Computed values

[r2SCAN meta-GGA] La5YIn4 (space group P4/mmm, No. 123): bulk modulus = 46 GPa
[r2SCAN meta-GGA] V4W (space group R-3m): bulk modulus = 186 GPa
[r2SCAN meta-GGA] MgZn4In (space group F-43m, No. 216): bulk modulus = 69 GPa
[r2SCAN meta-GGA] Mg5Pd4Ag (space group P4/mmm, No. 123): bulk modulus = 94 GPa
[r2SCAN meta-GGA] Ba5Ho8Zn4O21 (space group I4/m, No. 87): bulk modulus = 136 GPa
[r2SCAN meta-GGA] YCrFe11 (space group Imm2, No. 44): bulk modulus = 136 GPa
[r2SCAN meta-GGA] Sc3Pd2Zn7 (space group R-3m, No. 166): bulk modulus = 104 GPa
[r2SCAN meta-GGA] Mo3FePtN (space group P2_13, No. 198): bulk modulus = 279 GPa
[r2SCAN meta-GGA] NaBaP3O9·3H2O (space group P-1, No. 2): bulk modulus = 30 GPa
[r2SCAN meta-GGA] RhPdZnIn (space group Pmmm, No. 47): bulk modulus = 164 GPa
[r2SCAN meta-GGA] Mg14AlBi (space group Amm2, No. 38): bulk modulus = 42 GPa
[r2SCAN meta-GGA] LaRhCuP2 (space group I-4m2, No. 119): bulk modulus = 125 GPa
[r2SCAN meta-GGA] La2CuP2O (space group C2/m): bulk modulus = 92 GPa
[r2SCAN meta-GGA] LaMgCu4 (space group F-43m, No. 216): bulk modulus = 88 GPa
[r2SCAN meta-GGA] Pr2Ti2O7 (space group P21): bulk modulus = 155 GPa
[r2SCAN meta-GGA] Cr2TiS4 (space group Cm, No. 8): bulk modulus = 72 GPa
[r2SCAN+rVV10] orthorhombic caesium lead bromide: bulk modulus = 19 GPa; vs expt.: bulk modulus 17.5 GPa (orthorhombic perovskite, 300 K, high-pressure synchrotron powder XRD)
[r2SCAN meta-GGA] PdCu6Au (space group P4/mmm, No. 123): bulk modulus = 166 GPa
[r2SCAN meta-GGA] Sr2AuN (space group R-3m, No. 166): bulk modulus = 48 GPa
[r2SCAN meta-GGA] La4Rh7P6 (space group Im-3m, No. 229): bulk modulus = 128 GPa
[r2SCAN meta-GGA] Mg3In8 (space group C2/m, No. 12): bulk modulus = 45 GPa
[r2SCAN meta-GGA] Sc5AgAl4 (space group P4/mmm): bulk modulus = 83 GPa
[r2SCAN+U] Co3Mn3Sn2O16 (space group Cm, No. 8): bulk modulus = 147 GPa
[r2SCAN meta-GGA] Sc2HfRh3Si3 (space group Amm2, No. 38): bulk modulus = 177 GPa